According to SevenNet-0 (machine-learned potential), monoclinic Si₂CGe [Pm, no. 6] (1.5 GPa) (remark: doubtful: it relaxed to a cell whose proportions differ from the given one's by over 8%) has a volume per atom of 15 A^3/atom.

According to DFT-LDA, orthorhombic NbMoRuCo [Pmmm, no. 47] has a volume per atom of 14 A^3/atom.

According to TPSS, trigonal GeSi₃C₃Sn [P3m1, no. 156] (9 GPa) has a volume per atom of 13 A^3/atom.

According to SevenNet-0 (machine-learned potential), monoclinic InGa₄N₃Sb₂ [Cm, no. 8] has a volume per atom of 21 A^3/atom.

At the PET-OMat-S (machine-learned potential) level, Ba2LaCu3O7 [Pmmm] (+1.5% biaxial strain in the (001) plane) shows a volume per atom of 14 A^3/atom.

At the r2SCAN meta-GGA level, tetragonal TiMoRu₃Co₃ [P4mm, no. 99] shows a volume per atom of 13 A^3/atom.

According to GGA-PBE, monoclinic HfZrO₄ [Pc, no. 7] (1.5 GPa) has a volume per atom of 12 A^3/atom.

According to MACE-MPA-0+D3(BJ) (machine-learned potential), monoclinic La₄Y₂O₉ [C2/m, no. 12] has a volume per atom of 15 A^3/atom.

At the GGA-PBE level, ScBa2NbO6 [P4/mmm] (+1.5% biaxial strain in the (001) plane) shows a volume per atom of 15 A^3/atom.

According to GGA-PBEsol, epsilon-Cu₃Sn [Pmmn, no. 59] (uniaxially strained by -2% along [001]) has a volume per atom of 14 A^3/atom. When unstrained Cu3Sn (Pmmn) is measured, the volume is 14.05 Å³/atom (diffraction).

At the GGA-PBEsol level, orthorhombic TaNb₂N₃ [Amm2, no. 38] (uniaxially strained by -0.75% along [100]) shows a volume per atom of 11 A^3/atom.

According to GGA-PBE, Sc2InN3 [I4/mmm] (-1.5% uniaxial strain along [001]) has a volume per atom of 12 A^3/atom.

At the r2SCAN meta-GGA level, cubic Cs₃Bi [Fm-3m, no. 225] shows a volume per atom of 51 A^3/atom.

According to GGA-PBE, hexagonal NbC [P-6m2, no. 187] has a volume per atom of 12 A^3/atom. As measured, NbC (Fm-3m) has a volume of 11.16 Å³/atom (diffraction).

According to GGA-PBEsol, tetragonal WS₃ [P4/nmm, no. 129] has a volume per atom of 29 A^3/atom.

At the optB88-vdW level, cubic SrTiO₃ shows a volume per atom of 12 A^3/atom. Measurements on it find a volume of 11.91 Å³/atom (diffraction).

According to rev-vdW-DF2, hexagonal CrVAs₂Cl₂ [P-6m2, no. 187] (uniaxially strained by -1% along [11-20]) (remark: doubtful) has a volume per atom of 18 A^3/atom.

At the r2SCAN meta-GGA level, trigonal SnGe₄Si [P3m1, no. 156] shows a volume per atom of 24 A^3/atom.

At the vdW-DF level, cubic Li₂RhAl [F-43m, no. 216] shows a volume per atom of 14 A^3/atom. Experiment gives it a volume of 13.57 Å³/atom (diffraction).

At the PET-OMAD-S (machine-learned potential) level, MgTe [P63/mmc] (at 4 GPa) shows a volume per atom of 29 A^3/atom. When MgTe (P63mc) at ambient pressure is measured, the volume is 33.00 Å³/atom (diffraction).

At the GGA-PBEsol level, monoclinic LaLuO₃ [C2/m, no. 12] shows a volume per atom of 14 A^3/atom.

At the MACE-MPA-0 (machine-learned potential) level, orthorhombic WIrO₄ [Pmmm, no. 47] (uniaxially strained by +1% along [100]) (remark: doubtful: it relaxed to a cell whose proportions differ from the given one's by over 8%) shows a volume per atom of 12 A^3/atom.

According to PET-OMAD-S (machine-learned potential), hexagonal ReB₂ [P6₃/mmc, no. 194] has a volume per atom of 9 A^3/atom. In experiments on ReB2 (P63/mmc), the volume is 9.08 Å³/atom (diffraction).

At the GGA-PBE level, tetragonal SrPbSn₂O₆ [I-42m, no. 121] (uniaxially strained by +2% along [001]) shows a volume per atom of 14 A^3/atom.

According to PET-OMat-S (machine-learned potential), elpasolite Rb₂NaInF₆ has a volume per atom of 17 A^3/atom.

According to GGA-PBEsol, rhombohedral Nb₃WMo₃ [R3m, no. 160] (+3% (0001) biaxial strain) has a volume per atom of 17 A^3/atom.

According to MACE-MPA-0 (machine-learned potential), Ca3ZnF8 [Cmmm] (-2.4% biaxial strain in the (100) plane) has a volume per atom of 15 A^3/atom.

According to GGA-PBEsol, orthorhombic GeSi₃O₈ [Cmmm, no. 65] (-0.8% (001) biaxial strain) has a volume per atom of 8 A^3/atom.

According to GGA-PBEsol, MnPt5Ni6 [P4/mmm] (-2% biaxial strain in the (001) plane) has a volume per atom of 12 A^3/atom.

According to GGA-PBE, hexagonal ZrRuN₂ [P-6m2, no. 187] has a volume per atom of 11 A^3/atom.

At the r2SCAN meta-GGA level, rhombohedral TaCu [R-3m, no. 166] shows a volume per atom of 15 A^3/atom.

At the DFT-LDA level, SiO2 [P6422] shows a volume per atom of 13 A^3/atom. Measurements on SiO2 (P6422) find a volume of 13.23 Å³/atom (diffraction).